* Bi₂Te₃ (R3̄m, No. 166): GFN1-xTB (tight binding) (remark: without LO-TO splitting) top optical phonon 176 cm⁻¹ [observed: highest zone-centre phonon = 133 cm⁻¹ (rhombohedral, 300 K, Raman)]
* IrRu₃O₈ (Cmmm, No. 65), biaxially strained by -1% in the (010) plane: LAK density of states within about 0.4 eV of the Fermi level 0.481 states/eV per atom, energy relative to the unstrained cell 4.803 meV/atom, mean in-plane stress, positive in tension -6.828 GPa
* Fe₂PdPt (Pmmm, No. 47): GGA-PBE volume 13.9 Å³ per atom
* ZrAl₂SrO₆ (P4/mmm, No. 123): GGA-PBEsol (remark: without LO-TO splitting) top optical phonon 830 cm⁻¹
* Ge₂SiN₄ (Pm, No. 6): DFT-LDA (remark: doubtful: it includes the strain energy of another functional's geometry) energy of formation -0.76 eV per atom
* ordered Cd₀.₅Zn₀.₅S (P4̄m2, No. 115): RPBE volume 24.2 Å³ per atom
* InAl3O6 (R3), +3% biaxial strain in the (11-20) plane, other dimensions held: HSE06@PBE computed smallest direct gap 5.016 eV
* Nb3V3As2 (R32), -0.8% uniaxial strain along [11-20]: GGA-PBE energy relative to the unstrained cell 0.731 meV/atom, uniaxial stress, positive in tension -1.800 GPa
* TiMoS4 (P-6m2), +1.5% shear strain between [11-20] and [1-100]: r2SCAN+D3(BJ) energy relative to the unstrained cell 0.838 meV/atom, shear stress 0.989 GPa
* Ge (Cmcm): DFT-LDA computed smallest direct gap 0.294 eV
* CoRbPBr (Cc, No. 9): GGA-PBEsol net moment 0.50 μB per atom
* HfSSe (P3m1), P3m1 order with 25% unlike pairs: HSE06@PBE computed band gap 0.97 eV